Simulation summary

PBEsol0 predicts that CuPt-ordered InAlP2 [R3m] has a calculated band gap of 2.65 eV. Experiment gives Al0.5In0.5P (alloy, F-43m) a smallest direct gap of 2.69 eV (film, 5 K).
DFT-r2SCAN predicts that the Y-Pd-Ga compound YPd5Ga [P4/mmm] (on the lattice of YPd5Si) has a calculated band gap of 0.00 eV.
rMS-RPBEl predicts that CsLaS2 (cesium lanthanum sulfide) [P63/mmc] (on the lattice of CsTbS2) has a calculated band gap of 2.58 eV.
DFT-HSE06 predicts that Zn2SiO4 [I-42m] has a calculated band gap of 4.59 eV. In experiments on Zn2SiO4 (willemite, R-3), the band gap is 5.4 eV.
SOGGA11-X gives SrGeNb2O8 [C2/m] (-2% biaxial strain in the (001) plane) a calculated band gap of 7.80 eV.
r²SCAN+rVV10 predicts that the Ti-Zr-Cu compound TiZrCu [I4mm] has a calculated band gap of 0.00 eV.
CAM-B3LYP gives CdBe4S2Se3 [Imm2] (+3% uniaxial strain along [010], other dimensions held) a calculated band gap of 5.95 eV.
LAK predicts that LiTlInNbTe4 [I222] has a calculated band gap of 1.33 eV.
DFT-HSE06 gives Cd2MnS3 (cadmium manganese sulfide) [P63mc] (remark: not the ground state) a calculated band gap of 1.94 eV.
DFT-HSE06 predicts that LuRhPt [Imma] has a calculated band gap of 0.00 eV.
DFT-HSE06 predicts that CuBiO2 (copper bismuth oxide) [C2/m] has a calculated band gap of 2.29 eV.
DFT-PBEsol gives V2Ru3 [I4/mmm] a calculated band gap of 0.00 eV.
revPBE0+SOC predicts that CuAgHgSnSe4 [I-4] has a calculated band gap of 0.78 eV.
DFT-HSE06 predicts that In2BNP2 [Cm] (-2.25% uniaxial strain along [001], other dimensions held) has a calculated band gap of 0.54 eV.
TASK predicts that LaPtSbO6 [P312] (+1.6% biaxial strain in the (0001) plane, other dimensions held) has a calculated band gap of 2.86 eV.
DFT-HSE06 gives MgCd5Te6 [C222] a calculated band gap of 1.80 eV.
TASK gives TlTaF6 (thallium tantalum fluoride) [Fm-3m] a calculated band gap of 6.52 eV.
DD-r²SCANH predicts that CaSe (calcium selenide) [P63/mmc] has a calculated band gap of 3.92 eV. As measured, CaSe (NaCl type, Fm-3m) has a band gap of 3.85 eV (single crystal, 2 K, indirect, X conduction band to Γ valence band).
evGW@r²SCAN predicts that GeSiO4 [I41md] (+2% uniaxial strain along [110], other dimensions held) has a calculated band gap of 6.44 eV.
M06-2X predicts that AgAlTe2 (silver aluminum telluride) [P-4m2] has a calculated band gap of 3.63 eV. In the lab, AgAlTe2 (I-42d) shows a band gap of 2.27 eV (300 K, room-temperature measurement quoted from Tell et al.).
DFT-HSE06 gives Pb5Se3Te2 [Immm] a calculated band gap of 0.77 eV.
HSE06+D3(BJ) gives Zr2SnPtSe8 (zirconium tin platinum selenide) [P3m1] (+2% biaxial strain in the (0001) plane) a calculated band gap of 0.20 eV.
DFT (LDA) gives rhombohedral KNbO3 a calculated band gap of 1.95 eV.
vdW-DF3-opt2 gives CaRhNiSi2 (calcium rhodium nickel silicide) [I-4m2] (+2.4% uniaxial strain along [110]) a calculated band gap of 0.00 eV.